Benchmark for hexagonal perovskite Ba3CeRu2O9

Volume: calculated: r²SCAN 14.76 Å³/atom | measured: 14.67 Å³/atom (diffraction); 14.53 Å³/atom (diffraction)